DFT results

HSEsol predicts that lead(II) zirconate (space group P4mm) has a computed Eg (direct) of 3.624 eV.
HSE06@PBE predicts that Ba2ZrPbO6 (space group P4/mmm) has a computed Eg (direct) of 3.586 eV.
HSE06@PBE gives AsNbO4 (space group Pmn21) (+1.2% uniaxial strain along [001]) a computed Eg (direct) of 4.131 eV.
HSE06@PBE predicts that wurtzite-derived magnesium germanium nitride (+3% biaxial strain in the (100) plane, other dimensions held) has a computed Eg (direct) of 3.807 eV. Experiment gives MgGeN2 (Pna21) a band gap of 4.28 eV (film, optical transmittance).
HSE06@PBE gives Cd2HgS3 (space group I-4m2) (+2% biaxial strain in the (001) plane) (remark: doubtful: the k-mesh, or the interpolation on it, may be too coarse) a computed Eg (direct) of 1.255 eV.
PBE0@PBE predicts that ordered WS0.75Se1.25 (space group Cm) has a computed Eg (direct) of 2.422 eV.
PBE0@PBE predicts that Zn8S7Se (space group P3m1) (+3% uniaxial strain along [0001], other dimensions held) has a computed Eg (direct) of 3.369 eV.
PBE+D3(BJ) predicts that cubic caesium lead bromide (+3% uniaxial strain along [110]) has a computed Eg (direct) of 1.473 eV.
DFT-LDA predicts that ordered Ge0.3Si0.7 (space group Cm) has a computed Eg (direct) of 0.796 eV.
GW (G0W0@PBE) predicts that ordered Mg0.5Zn0.5O (space group P3m1) (+3.6% biaxial strain in the (0001) plane) has a computed Eg (direct) of 3.208 eV. In experiments on Mg0.5Zn0.5O (alloy, P63mc), the band gap is 4.5 eV (film).
PBE0@PBE predicts that GeSiO4 (space group P-421m) has a computed Eg (direct) of 5.716 eV.
HSE06@PBE gives CdMg2O3 (space group Cm) a computed Eg (direct) of 2.751 eV.
HSE06@PBE predicts that ordered In0.25Ga0.75S (space group P3m1) (on the lattice of InGa3Se4) has a computed Eg (direct) of 1.324 eV.
AM05 predicts that ZrGeSi2O8 (space group I-4) (-0.75% biaxial strain in the (001) plane) has a computed Eg (direct) of 2.546 eV.
HSE06@PBE gives ordered In0.75Al0.25P (space group Amm2) (+2% uniaxial strain along [010], other dimensions held) a computed Eg (direct) of 1.448 eV. Experiment gives In0.75Al0.25P (alloy, P63mc) a band gap of 2.05 eV (nanostructure, 300 K, cathodoluminescence).
DFT (PBE) predicts that Sc6InN7 (space group R-3m) has a computed Eg (direct) of 1.181 eV.
PBE0@PBE gives a sheet of WSe2 a computed Eg (direct) of 3.020 eV.
DFT (PBE) gives YSc3O6 (space group R3) (+4.5% biaxial strain in the (11-20) plane) a computed Eg (direct) of 4.112 eV.
hybrid DFT (HSE06) predicts that a two-dimensional structure of Y2Te2S has a computed Eg (direct) of 2.074 eV.
B3LYP predicts that ordered Ga0.4Al0.6P0.8As0.2 (space group R3m) has a computed Eg (direct) of 2.856 eV.
DFT (PBE) predicts that Ba2SrTi3O9 (space group Cmmm) (-1.2% uniaxial strain along [010]) has a computed Eg (direct) of 1.940 eV.
DFT (PBEsol) gives a two-dimensional structure of Hf2ZrS2Se4 (+2% biaxial strain in its plane) a computed Eg (direct) of 0.777 eV.
GW (G0W0@PBEsol) predicts that hexagonal La2O3 (space group P-3m1) (+2.25% biaxial strain in the (0001) plane, other dimensions held) has a computed Eg (direct) of 5.524 eV. Experiment gives La2O3 (C-form, Ia-3) an optical gap of 5.6 eV (film, onset of strong absorption, UV absorption edge).
GW (G0W0@PBE) gives ordered CdS0.25Se0.25Te0.5 (space group P3m1) (-1% uniaxial strain along [0001]) a computed Eg (direct) of 0.767 eV.
PBE0 predicts that B4 magnesium monoxide has a computed Eg (direct) of 5.816 eV. Experimentally, MgO (Fm-3m) has a band gap of 7.67 eV (ground-state structure, not zinc-blende; at Γ).
PBE0 predicts that CdInAlO4 (space group R3m) (on the lattice of MgInAlO4) has a computed Eg (direct) of 3.824 eV.
LAK gives ordered Cd0.5Zn0.5O (space group P3m1) (+1.2% biaxial strain in the (0001) plane) a computed Eg (direct) of 0.617 eV.
DFT (PBEsol) gives ordered Hf0.5Zr0.5O2 (space group P-4m2) (+0.5% biaxial strain in the (110) plane) a computed Eg (direct) of 4.343 eV.
optB88-vdW gives SrSnS3 (space group R3m) a computed Eg (direct) of 0.650 eV.
DFT (PBEsol) gives carborundum (space group P63mc) a computed Eg (direct) of 2.966 eV. When SiC (cubic, F-43m) is measured, the smallest direct gap is 6.0 eV (300 K).
HSE06@PBE gives ordered Ga0.5Al0.5P0.25As0.75 (space group P-4m2) a computed Eg (direct) of 1.934 eV.
DFT-LDA gives HgInGaSe4 (space group Aem2) (at 1 GPa) a computed Eg (direct) of 0.208 eV.